Calculated properties

Formula, Symmetry, Case, Method, Remark, Result, experiment
TaCu, No. 12, -1.5% uniaxial strain along [100], PET-OMat-S (machine-learned potential), -, volume 15.4 Å³/atom, -
ordered GeS0.2Te0.8, No. 8, -1.2% biaxial strain in the (001) plane, LDA, -, hole effective mass mh* harmonically averaged over directions 0.293 m0, -
SmNdFe17, No. 160, -, PBE, -, formation energy per atom 0.03 eV/atom, -
cubic perovskite LaAlO3, -, +3% uniaxial strain along [110], PBEsol, -, volume 10.9 Å³/atom, unstrained LaAlO3 (Pm-3m): volume 11.11 Å³/atom (diffraction)
NbWMo2S8, No. 25, +3% shear strain between [100] and [001], GFN1-xTB (tight binding), -, density of states N(E) averaged over approximately EF ± 0.4 eV 0.362 states/eV per atom; total energy per atom referenced to zero strain 2.758 meV/atom; tangential stress 1.725 GPa, -
SrTi2Si2, No. 164, -, PET-OMat-S (machine-learned potential), -, bulk modulus K 57 GPa, -
Ni6MgAlC2, P4/mmm, at 10 GPa, PBE, -, density of states N(E) averaged over approximately EF ± 0.2 eV 0.525 states/eV per atom, -
ordered SnS0.5Se0.5, -, two-dimensional structure, PBE, doubtful, CBM depth below vacuum 3.43 eV, -
ordered In0.75Al0.25N, No. 156, -, AM05, -, calculated minimum vertical band gap 0.300 eV, -
CuCo2BiO4, No. 12, at 5 GPa, PBEsol, -, volume 10.9 Å³/atom, -
Co3PdSi4, No. 146, -, PBE, doubtful: it includes the strain energy of another functional's geometry, formation energy per atom -0.47 eV/atom, -
MnCoPdNi, No. 25, -1% biaxial strain in the (010) plane, WC, -, density of states N(E) averaged over approximately EF ± 0.2 eV 0.894 states/eV per atom; average electron speed at the Fermi level 2.601 10⁵ m/s; spin polarisation in the vicinity of the Fermi level -28.86 %; max. atomic spin moment ms 3.204 Bohr magnetons, -
CoNiSi4, P4/mmm, "+2% biaxial strain in the (001) plane, other dimensions held", MACE-MPA-0 (machine-learned potential), -, total energy per atom referenced to zero strain 12.19 meV/atom; average in-plane stress (tensile positive) 6.927 GPa, -
Pt, Fm-3m, -, PBE, -, density of states N(E) averaged over approximately EF ± 0.2 eV 1.865 states/eV per atom; average electron speed at the Fermi level 4.139 10⁵ m/s, -
LiLaP2O7, No. 119, -, revPBE, doubtful: it includes the strain energy of another functional's geometry, formation energy per atom -1.96 eV/atom, -
Pb6Se3TeS2, P2, -, r2SCAN, doubtful, electron effective mass m* 0.19 m0, -